Calculations on Fe6Co5Ni [Cmmm] (-1% biaxial strain in the (100) plane) with DFT (PBE) yield a net spin moment of 2.16 μ_B/atom. Calculations on spinel cadmium aluminate (-0.8% uniaxial strain along [001]) with DFT (PBEsol) yield an energy relative to the unstrained structure of 0.258 meV per atom and a σ$_{uniaxial}$ (tensile > 0) of -0.891 GPa. With DFT (PBEsol), we obtain for FePd3Cu3Al [P-4m2] a net spin moment of 0.45 μ_B/atom. With PBE+D3(BJ), we obtain for MoSTe [R3m, rhombohedral] (at 4 GPa) a lowest ω$_{opt}$(Γ) (< 0 if imaginary) of 165.7 cm-1. With PBE0, we obtain for Li2ZrTeO6 [R3] (+1.6% biaxial strain in the (0001) plane) a calculated lowest direct bandgap of 5.584 eV. Calculations on NbP [Fm-3m] with LAK (remark: doubtful: it includes the strain energy of another functional's geometry) yield an E$_{form}$ of -0.62 eV per atom. With MACE-MPA-0 (machine-learned potential), we obtain for TiGe [Fm-3m] a shear modulus (VRH average) of 45.38 GPa, an E$_{Hill}$ of 121.8 GPa, a stiffness matrix element C11 of 304.9 GPa, a stiffness matrix element C12 of 39.50 GPa, a stiffness matrix element C44 of 17.68 GPa and a Poisson's ratio ν$_{H}$ in the Hill approximation of 0.341. Calculations on AlB$_{7}$N$_{8}$ [Amm2, orthorhombic] with DFT (r2SCAN) yield a calculated energy band gap of 2.82 eV. With DFT (r2SCAN), we obtain for Sc$_{2}$PbSnO$_{6}$ (scandium lead tin oxide) [P4/mmm, tetragonal] a mean atomic volume of 14.1 A^3/atom. With SevenNet-l3i5 (machine-learned potential), we obtain for indium(I) selenide (In$_{2}$Se) [I4/mmm, tetragonal] (on the lattice of Ag2Se) (remark: without LO-TO splitting) a highest optical phonon frequency at Γ of 172 cm-1. With WC, we obtain for wurtzite zinc sulfide (started as wurtzite) a total-energy difference E − E_P63mc of 2.03 meV per atom. Calculations on C40 chromium disilicide (+2.4% uniaxial strain along [0001]) with DFT (LDA) yield an electron effective mass of 0.76 m₀. As measured, unstrained CrSi2 (C40, P6222) has an electron mass of 7 m_e (density-of-states, approximate). Calculations on manganese phosphorus trisulfide (MnPS$_{3}$) [C2/m, monoclinic] (+1.5% uniaxial strain along [010]) with rev-vdW-DF2 yield a largest on-site spin moment of 4.164 Bohr magnetons, an energy relative to the unstrained structure of 1.118 meV per atom and a σ$_{uniaxial}$ (tensile > 0) of 1.265 GPa. When unstrained MnPS3 (C2/m) is measured, the ordered moment is 4.43 μB (for Mn, by neutron diffraction). Calculations on a sheet of NdLaSe6 with hybrid DFT (HSE06) yield a largest on-site spin moment of 3.005 Bohr magnetons. Calculations on PbGeO$_{2}$ [Cm, monoclinic] (at 8 GPa) with DFT (LDA) yield a mean atomic volume of 14.0 A^3/atom. With DFT (PBEsol), we obtain for KYHf$_{2}$Te$_{6}$ (potassium yttrium hafnium telluride) [Amm2, orthorhombic] a calculated energy band gap of 0.00 eV. Calculations on PdNiGe$_{2}$ (palladium nickel germanide) [Pmn2$_{1}$, orthorhombic] with rSCAN (remark: doubtful: it includes the strain energy of another functional's geometry) yield an E$_{form}$ of -0.30 eV per atom. With MACE-MPA-0 (machine-learned potential), we obtain for rhombohedral perovskite lanthanum aluminate (+1.5% uniaxial strain along [11-20]) (remark: without LO-TO splitting) a highest optical phonon frequency at Γ of 707 cm-1. With DFT (r2SCAN), we obtain for MgHgH$_{3}$F [Amm2, orthorhombic] a harmonic average of the effective mass of holes over crystal directions of 0.723 m₀. With GFN1-xTB (tight binding), we obtain for Al$_{2}$InGa$_{3}$As$_{6}$ (aluminum indium gallium arsenide) [P31m, trigonal] (+0.8% biaxial strain in the (0001) plane) a mean atomic volume of 23.5 A^3/atom. With DFT (PBE), we obtain for Cs$_{2}$TlFeF$_{6}$ (cesium thallium iron fluoride) [Fm$\bar{3}$m, cubic] an E$_{form}$ of -2.41 eV per atom. Calculations on chalcopyrite copper indium diselenide [I$\bar{4}$2d, tetragonal] with DFT (PBE) yield a ρ$_{calc}$ of 5.492 g/cm^3, a ⟨d$_{NN}$⟩ of 2.498 Å, a lattice parameter along the a axis of 5.869 Å, a c-axis length of 11.81 Å and a mean bond length between the In site and its 4 nearest neighbours of 2.658 Å. Experimentally, it has a density of 5.77 g/cm³ (chalcopyrite) and a = 5.781, c = 11.642 Å. Calculations on 2H-aluminum phosphide with DFT (LDA) yield a mean atomic volume of 20.0 A^3/atom. Calculations on YSc$_{2}$InN$_{4}$ (yttrium scandium indium nitride) [P4mm, tetragonal] (at 7.5 GPa) with mBJ yield a harmonic average of the effective mass of holes over crystal directions of 0.471 m₀.